Simulation summary

Formula  Symmetry  System  expt.  Theory  Result
orthorhombic CrB  -  [001], [010] shear strain component = +0.75%  -  CHGNet 0.3.0 (machine-learned potential)  min. optical phonon freq. at Γ (imag. as negative) 140.8 cm⁻¹
tetragonal Hf₂Pd₃Ag  P4mm  -  -  LAK  ΔHf -0.56 eV atom⁻¹
orthorhombic BaS₂  Immm  -  BaS2 (C2/c): band gap = 2.72 eV (nanostructure, diffuse reflectance)  OFR2  computed bandgap energy 1.01 eV
trigonal In₃NAs₂  P3m1  (101̄0) plane strained biaxially by +1%  -  HSE  electronic DOS in a window of about ±0.2 eV centered on the Fermi energy 0.086 states/eV per atom; strain energy per atom 1.752 meV/atom; direction-averaged in-plane stress σip (positive for tension) 1.155 GPa
NbRu2Al  Fm-3m  -  -  DFT-LDA  min. optical phonon freq. at Γ (imag. as negative) 205.4 cm⁻¹
orthorhombic WRuRhPt  Pmmm  -  -  GGA-PBEsol  volume per atom 14.2 Å³ per atom
cubic Mg₂ScAu  F4̄3m  -  -  rev-vdW-DF2  ΔHf -0.42 eV atom⁻¹
cubic VRhGe  F4̄3m  -  -  r²SCAN  conduction-band effective mass 0.38 m_e